Computed values

compound & symmetry & system & functional & remark & result & expt. \\
\hline
KGaMo$_{2}$O$_{8}$ & P$\bar{3}$ & - & r2SCAN & - & formation energy -2.17 eV/atom & - \\
Mn$_{5}$Fe$_{4}$Co$_{6}$Si$_{5}$ & I$\bar{4}$ & - & r2SCAN & - & magnetic moment 1.05 μB/atom & - \\
Ba4Cu3MnO8 & P42/mmc & - & r²SCAN+U & - & volume 15.4 Å³/atom & - \\
hexagonal Rb$_{2}$GeF$_{6}$ & P6$_{3}$mc & - & PBE & - & computed least direct gap 5.91 eV & - \\
MnCrO$_{4}$ & Cmmm & - & r²SCAN+U & - & shear modulus 114 GPa; Young's modulus 295 GPa & - \\
Sr(OH)F·H$_{2}$O & Pmc2$_{1}$ & compare: mixture & PBE against the same mixture & - & energy in PBE above the mixture of its competing phases 27 meV per atom & - \\
RhZn$_{3}$ & I4/mmm & spin-paired calculation & r2SCAN & - & bulk modulus 150 GPa & - \\
CrCl$_{3}$ & P6$_{3}$/mcm & - & r2SCAN & - & largest atomic moment 2.64 μB; magnetisation 0.00 T; lead of parallel spins over the best other order -65 meV per magnetic atom & CrCl3 (R-3): ordered moment = 2.86 μB (single crystal, for Cr, 5.5 K, single-crystal neutron diffraction); CrCl3 (phase not stated): saturation magnetisation = 0.388 T (1.5 K) \\
PdS$_{2}$Cl$_{6}$ & P$\bar{1}$ & - & r²SCAN+rVV10 & - & computed band gap 1.68 eV & - \\
Cs$_{2}$PdSb$_{2}$ & Cmcm & - & r2SCAN & - & density 5.11 g/cm³; energy above competing phases -63 meV/atom; cohesive energy 2.74 eV/atom & - \\
Ta$_{2}$V$_{2}$CrOs$_{3}$ & Pm & spin-paired calculation & r2SCAN & - & volume 14.7 Å³/atom & - \\
Ba2La2As3 & I213 & - & r2SCAN & - & largest atomic moment 0.16 μB; magnetisation 0.04 T; size of the spin polarisation at Fermi level 61 %; lead of parallel spins over the best other order 9 meV per magnetic atom & - \\
ordered PdSe$_{1.5}$S$_{0.5}$ & P2$_{1}$ & - & r²SCAN+rVV10 & - & formation energy -0.31 eV/atom & - \\
EuAc$_{2}$O$_{4}$Cl & P4/mmm & - & r²SCAN+rVV10 & - & largest atomic moment 6.05 μB; magnetisation 0.00 T; lead of parallel spins over the best other order -2 meV per magnetic atom & - \\
MnCo2B & Cmcm & - & r2SCAN & - & volume 9.8 Å³/atom & - \\
Sc$_{2}$Ti$_{2}$Fe$_{2}$P$_{3}$ & Amm2 & - & r2SCAN & - & formation energy -1.04 eV/atom & - \\
PbHfO$_{3}$ & Imma & - & HSE06 & - & magnetic moment 0.00 μB/atom & - \\
Li2MnBr4 & Cmmm & - & r²SCAN+U & - & density 3.85 g/cm³; energy above competing phases 3 meV/atom & - \\
Tl3AsS3 & R3m & - & r²SCAN+rVV10 & - & density 7.05 g/cm³; cohesive energy 3.16 eV/atom & density = 7.18 g/cm³ (ellisite, calculated from X-ray cell) \\
Cr$_{3}$ReB$_{2}$ & Fdd2 & - & r2SCAN & - & formation energy -0.26 eV/atom & - \\
TlInF$_{6}$ & R$\bar{3}$ & - & HSE06 & - & computed least direct gap 4.76 eV & - \\
La$_{2}$CuAlO$_{6}$ & R$\bar{3}$ & - & r2SCAN & - & density 6.82 g/cm³; cohesive energy 6.13 eV/atom & - \\
double perovskite Sr$_{2}$YTaO$_{6}$ & - & - & DD-r²SCANH with spin-orbit coupling & - & excess of the least direct gap over the band gap by DD-r2SCANH 0.04 eV & - \\
Li$_{2}$SrSiO$_{4}$ & I$\bar{4}$2m & ion: Li, by: vacancy & the learned potential PET-MAD (on structures that it relaxed and DFT didn't) & - & migration barrier for Li by vacancies, by a learned potential 0.96 eV; migration barrier for Li by vacancies in all three directions, by a learned potential 1.76 eV & - \\
Mn$_{2}$Ni$_{2}$Be & I4/mmm & - & r²SCAN+rVV10 & - & formation energy -0.26 eV/atom & - \\
Cs$_{4}$Hg$_{2}$Pb$_{9}$ & I4mm & - & r2SCAN & - & formation energy -0.25 eV/atom & - \\
Co$_{2}$CeSi$_{2}$ & I4/mmm & - & r2SCAN & - & bulk modulus 129 GPa & - \\
K2PtCl6-type Rb$_{2}$MoBr$_{6}$ & - & - & r²SCAN+U+rVV10 & the magnetic order is undecided & largest atomic moment 1.61 μB; magnetisation 0.08 T; lead of parallel spins over the best other order 0.0 meV per magnetic atom & - \\
Rb$_{3}$AuPb$_{4}$ & Pmmn & - & r2SCAN & - & density 6.41 g/cm³; energy above competing phases -35 meV/atom; cohesive energy 2.48 eV/atom & - \\
YbNiGa2 & Cmcm & - & r2SCAN & - & bulk modulus 81 GPa & - \\
La2NiScO6 & P21/c & - & r²SCAN+U & - & magnetic moment 0.00 μB/atom & - \\
ScMnP & Pnma & - & r2SCAN & - & density 4.73 g/cm³; energy above competing phases 26 meV/atom; cohesive energy 4.65 eV/atom; states at Fermi level 0.26 per eV per atom & - \\